Computed values

We ran BLYP on the neutral point defect V<sub>O</sub> in TlSbO<sub>3</sub> [R-3, rhombohedral] (30-site supercell, all Δμ = 0 relative to the elemental phases) (remark: doubtful: it includes the strain energy of another functional's geometry) and found that its E<sub>f</sub> is 2.54 eV.

We ran BEEF-vdW on the neutral point defect C<sub>i</sub> in Ti<sub>2</sub>NbC<sub>2</sub>N [I4mm, tetragonal] (30 atoms/cell) and found that its N(E) within ~0.4 eV of E<sub>F</sub> is 0.355 states/eV per atom.

When In substituting for W in W2C [P-31m] (1 in 18) is calculated with MS-PBEl, the N(E) within ~0.4 eV of E<sub>F</sub> is 0.490 states/eV per atom.

We ran r2SCAN+rVV10 on the (110) surface of Co2Pd2Ni3 [Imm2] (10.4 Å film) (remark: doubtful: it includes the strain energy of another functional's geometry) and found that its γ<sub>surf</sub> is 2.12 J/m2.

When the point defect I<sub>Cl</sub> (site 2 of 2) in Cu<sub>2</sub>SnCl<sub>6</sub> [R3, rhombohedral] (sublattice concentration 1/24) is calculated with DFT-LDA, the computed largest eigenvalue gap in the neighborhood of the Fermi level is 2.179 eV and the computed E<sub>gap</sub> (HOMO-LUMO) is 0.593 eV.

We ran HSE06 hybrid DFT on the neutral point defect V<sub>W</sub> (next to 4 Se and 2 Te) in Ta<sub>2</sub>W<sub>2</sub>Se<sub>7</sub>Te [Pm, monoclinic] (24 atoms/cell) and found that its N(E) within ~0.4 eV of E<sub>F</sub> is 0.261 states/eV per atom.

We ran DFT (PBEsol) on a (100) film of Mn2AlSi (about 8 Å thick (on the ordered crystal's own axes), with Zn for the outermost Al) and found that its E<sub>vac</sub> − E<sub>F</sub> is 4.61 eV.

When the neutral point defect V<sub>Hf</sub> (site 1 of 4) in a sheet of Hf<sub>4</sub>TiSSe<sub>9</sub> (30 atoms/cell) is calculated with HISS (remark: doubtful), the E<sub>vac</sub> − E<sub>F</sub> is 6.59 eV.

When the neutral point defect V<sub>Zn</sub> in Pt<sub>9</sub>Pd<sub>2</sub>Zn [P4/mmm, tetragonal] (48-site supercell, all Δμ = 0 relative to the elemental phases) is calculated with r2SCAN+SOC (remark: doubtful: it includes the strain energy of another functional's geometry), the E<sub>f</sub> is 2.13 eV.

We ran r2SCAN meta-GGA on CdSnPSb [Cc, monoclinic] and found that its formation enthalpy is -0.11 eV atom⁻¹.

We ran DFT-LDA on La<sub>3</sub>Au<sub>2</sub>Si<sub>4</sub>(001) surface [C2/m, monoclinic] (d<sub>slab</sub> = 8.3 Å) (remark: doubtful: it includes the strain energy of another functional's geometry) and found that its γ<sub>surf</sub> is 1.29 J/m2.

We ran vdW-DF-cx on Ca<sub>2</sub>GaSi(010) surface [Amm2, orthorhombic] (d<sub>slab</sub> = 4.4 Å) and found that its N(E) within ~0.2 eV of E<sub>F</sub> is 0.516 states/eV per atom.

We ran HSE06 hybrid DFT on HfV<sub>2</sub>O<sub>6</sub> [C2/m, monoclinic] and found that its computed largest eigenvalue gap in the neighborhood of the Fermi level is 2.784 eV, its computed E<sub>gap</sub> (HOMO-LUMO) is 2.784 eV and its maximum site-projected spin moment is 0.790 Bohr magnetons.

We ran r2SCAN meta-GGA on Heusler MnPd<sub>2</sub>Sn(110) surface (d<sub>slab</sub> = 8.9 Å) (remark: doubtful) and found that its DOS spin polarization near E<sub>F</sub> is -13.64 %.

When Y<sub>2</sub>GaSi<sub>2</sub> [P4/mbm, tetragonal] is calculated with HSEsol, the N(E) within ~0.4 eV of E<sub>F</sub> is 0.296 states/eV per atom.

When LaRhP [I4<sub>1</sub>md, tetragonal] is calculated with MS-PBEl, the N(E) within ~0.2 eV of E<sub>F</sub> is 0.545 states/eV per atom.

When SmRu<sub>2</sub>Si<sub>2</sub>(100) surface [I4/mmm, tetragonal] (d<sub>slab</sub> = 4.2 Å) is calculated with r2SCAN meta-GGA, the N(E) within ~0.2 eV of E<sub>F</sub> is 1.073 states/eV per atom, the DOS spin polarization near E<sub>F</sub> is 43.09 % and the maximum site-projected spin moment is 5.636 Bohr magnetons.

We ran r2SCAN+SOC on the point defect Zr<sub>Y</sub> (site 1 of 2) in Y<sub>3</sub>Sc<sub>2</sub>InN<sub>6</sub> [C2/m, monoclinic] (sublattice concentration 1/9) and found that its substitution energy is -0.39 eV.

When LaZr<sub>2</sub>Ir<sub>2</sub> [I4/mmm, tetragonal] is calculated with r2SCAN+SOC, the N(E) within ~0.4 eV of E<sub>F</sub> is 0.709 states/eV per atom.

When the point defect Sb<sub>Cu</sub> in CuSiO<sub>3</sub> [Pmma, orthorhombic] (sublattice concentration 1/8) is calculated with optB86b-vdW+U (remark: not the ground state), the net spin magnetisation per cell is 6 Bohr magnetons and the maximum site-projected spin moment is 0.775 Bohr magnetons.

When Bi<sub>3</sub>SbTe<sub>6</sub> [P2<sub>1</sub>/m, monoclinic] is calculated with HSE06 hybrid DFT, the computed largest eigenvalue gap in the neighborhood of the Fermi level is 0.922 eV and the computed E<sub>gap</sub> (HOMO-LUMO) is 0.922 eV.

We ran r2SCAN+D3(BJ) on BiBr3 [R-3] and found that its formation enthalpy is -1.03 eV atom⁻¹. Experimentally, BiBr3 (P21/c) has a formation enthalpy of -276 kJ/mol (298 K).

We ran r2SCAN-L on Cu<sub>2</sub>ZnSnS<sub>4</sub> [Pmc2<sub>1</sub>, orthorhombic] (remark: doubtful: it includes the strain energy of another functional's geometry) and found that its formation enthalpy is -0.51 eV atom⁻¹. In experiments on Cu2ZnSnS4 (I-4), the formation enthalpy is -467.6 kJ/mol.

We ran DFT (PBEsol) on Rb<sub>2</sub>Se<sub>5</sub>(010) surface [C2/m, monoclinic] (d<sub>slab</sub> = 12.7 Å) and found that its ionization energy is 4.42 eV.